Calculated properties

PET-MAD-S 1.6 (machine-learned potential) gives InGaAl₂Sb₄ [Pmm2, #25] a Debye temperature from elastic constants of 237.8 K. DFT-PBEsol gives Sc2ZrAuCu2Al3 [Amm2] a Debye temperature from elastic constants of 359.1 K. DFT-PBEsol predicts that Na<sub>2</sub>HgSiSeTe<sub>3</sub> [Cm, #8] has a Debye temperature from elastic constants of 133.6 K. DFT-HSE06 predicts that MoTiSiGe<sub>3</sub> [C2, #5] has a Debye temperature from elastic constants of 514.8 K. DFT-r2SCAN gives GeO<sub>2</sub> [Fddd, #70] a Debye temperature from elastic constants of 641.6 K. As measured, GeO2 (tetragonal, P42/mnm) has a Debye temperature of 870 K. DFT-PBEsol gives TlTaF6 [R-3m] (remark: doubtful: two programs disagree under PBEsol) a Debye temperature from elastic constants of 131.9 K. DFT-PBEsol gives TaSiC<sub>2</sub> [Pmn2<sub>1</sub>, #31] a Debye temperature from elastic constants of 452.2 K. DFT-PBEsol gives ZrNiCuAl [F-43m] a Debye temperature from elastic constants of 375.2 K. DFT-HSE06 predicts that AuPt<sub>2</sub>Sn [P4/mmm, #123] has a Debye temperature from elastic constants of 176.0 K. SevenNet-l3i5 (machine-learned potential) gives In<sub>5</sub>As<sub>3</sub>O<sub>3</sub> [Pmm2, #25] a Debye temperature from elastic constants of 182.7 K. DFT-PBEsol predicts that Sr<sub>2</sub>BaIn [P4mm, #99] has a Debye temperature from elastic constants of 146.4 K. rVV10 gives SrPbCl<sub>2</sub>I<sub>2</sub> [P-1, #2] a Debye temperature from elastic constants of 125.6 K. DFT-HSE06 gives Nb<sub>2</sub>Pt<sub>3</sub> [Immm, #71] a Debye temperature from elastic constants of 354.6 K. DFT-PBEsol predicts that KHCl<sub>2</sub> [C2/c, #15] has a Debye temperature from elastic constants of 163.2 K. DFT-r2SCAN gives TaRhPt2 [P4/mmm] a Debye temperature from elastic constants of 366.4 K. DFT-PBEsol gives MgAg2SiS4 [P-42m] a Debye temperature from elastic constants of 263.7 K. DFT-PBEsol predicts that K<sub>3</sub>MgZnBiO<sub>6</sub> [C2, #5] has a Debye temperature from elastic constants of 415.3 K. DFT-PBEsol gives LiMgP [P6<sub>3</sub>mc, #186] a Debye temperature from elastic constants of 497.6 K. WC predicts that MgCd<sub>2</sub>HgO<sub>4</sub> [Cmmm, #65] has a Debye temperature from elastic constants of 317.4 K. DFT-PBEsol predicts that Y<sub>2</sub>Ag<sub>2</sub>Ga [Cmmm, #65] has a Debye temperature from elastic constants of 230.7 K. DFT-PBEsol predicts that 2H-AlN has a Debye temperature from elastic constants of 915.8 K. As measured, it has a Debye temperature of 966 K (single crystal, from elastic constants, average of measured single-crystal elastic constants). DFT (LDA) gives HfFeIrZn [F-43m, #216] a Debye temperature from elastic constants of 314.0 K. DFT-PBEsol gives Ti<sub>2</sub>TaBi [P4/mmm, #123] a Debye temperature from elastic constants of 314.9 K. DFT-PBEsol predicts that LaGe [Pnma, #62] has a Debye temperature from elastic constants of 274.9 K.